Computed values

Zn3STe2 (P1) by Stillinger-Weber (force field) (remark: doubtful: it relaxed to a cell whose proportions differ from the given one's by over 8%) -> mean atomic volume 24.1 A^3/atom
LuInCl6 (C2/c) by PET-MAD-S 1.6+D3(BJ) (machine-learned potential) -> formation energy -2.04 eV atom⁻¹
TiPt7 (I4/mmm), under biaxial strain of -0.5% in the (001) plane by GFN1-xTB (tight binding) -> mean atomic volume 16.8 A^3/atom
AgAsF4 (P4/mmm) by PET-MAD-S 1.6+D3(BJ) (machine-learned potential) (remark: without LO-TO splitting) -> highest optical phonon frequency at Γ 421 cm-1
Pt2Re2Se5Te3 (P3m1) by LDA -> electronic density of states near the Fermi level (within about 0.4 eV) 0.672 states/eV per atom
BaIrGeO6 (P312), +1% biaxial strain in the (0001) plane by N12 -> calculated energy gap 0.00 eV
C4H10N2O2 (Pnma), under biaxial strain of +1.6% in the (100) plane by PBEsol+D3 -> calculated energy gap 4.32 eV
Ba2Pd6GaAs (R-3m) by PBEsol -> min. optical phonon freq. at Γ (imag. as negative) 36.95 cm-1
Y5OSe4 (I4/m) by MACE-MPA-0 (machine-learned potential) (remark: without LO-TO splitting) -> highest optical phonon frequency at Γ 196 cm-1
C10H10F6IN2P (C2/m), under biaxial strain of -1% in the (100) plane by CAM-B3LYP -> calculated energy gap 7.79 eV
InGa2B2Bi5 (R3m), biaxially strained by +3.6% in the (0001) plane, cell otherwise fixed by vdW-DF -> electronic density of states near the Fermi level (within about 0.2 eV) 0.200 states/eV per atom
SnMoO4 (I41md) by PBEsol -> electronic density of states near the Fermi level (within about 0.4 eV) 0.286 states/eV per atom, spin polarization P close to the Fermi level 31.02 %, max. atomic spin moment m_s 1.583 Bohr magnetons
MnMo (P4/nmm), lattice fixed to that of MnCr by PBEsol+DMFT -> maximum dynamically screened moment of a d shell in the paramagnetic state 0.582 Bohr magnetons, largest instantaneous d-electron local moment 1.951 Bohr magnetons, QP mass enhancement 1.513
Ga6AlPSb6 (Imm2), biaxially strained by -3% in the (001) plane, cell otherwise fixed by r²SCAN -> electron band mass 0.27 m₀
TiCuB (Cmcm) by AM05 (remark: doubtful: it includes the strain energy of another functional's geometry) -> formation energy -0.65 eV atom⁻¹
Ga2Al3P5 (Cm), lattice fixed to that of Ga2Al3As5 by r²SCAN -> calculated minimum direct energy gap 2.192 eV
Ge3Te4 (R-3m), pressure: 4 GPa by rev-vdW-DF2 -> mean atomic volume 25.5 A^3/atom
Pu2Rh2In (P4/mbm), uniaxial strain ε = +2.4% along [100] by r²SCAN -> electronic density of states near the Fermi level (within about 0.2 eV) 1.310 states/eV per atom, spin polarization P close to the Fermi level 69.27 %, max. atomic spin moment m_s 4.948 Bohr magnetons
SnSeO (P31), +0.5% biaxial strain in the (0001) plane by MACE-MPA-0+D3(BJ) (machine-learned potential) -> total energy per atom referenced to zero strain 0.138 meV/atom, average of the two in-plane principal stresses (tension taken as positive) 0.180 GPa
CoPd3 (Pmmn), parallel magnetic moments by r²SCAN -> electronic density of states near the Fermi level (within about 0.4 eV) 0.941 states/eV per atom, spin polarization P close to the Fermi level -61.80 %, max. atomic spin moment m_s 2.373 Bohr magnetons [experimental value: CoPd3 (alloy, Fm-3m): ordered moment 2 μB (for Co, neutron diffuse scattering)]
Mo8Pd (I4/mmm) by PBEsol -> bulk modulus 262 GPa
Os2BC3 (Fmm2) by SCAN+rVV10 -> electronic density of states near the Fermi level (within about 0.4 eV) 0.350 states/eV per atom
BeZn3TeS3 (R3m) by PET-MAD-S 1.6 (machine-learned potential) -> mean atomic volume 20.2 A^3/atom
Cu6Si (P4/mmm) by PBEsol -> formation energy 0.04 eV atom⁻¹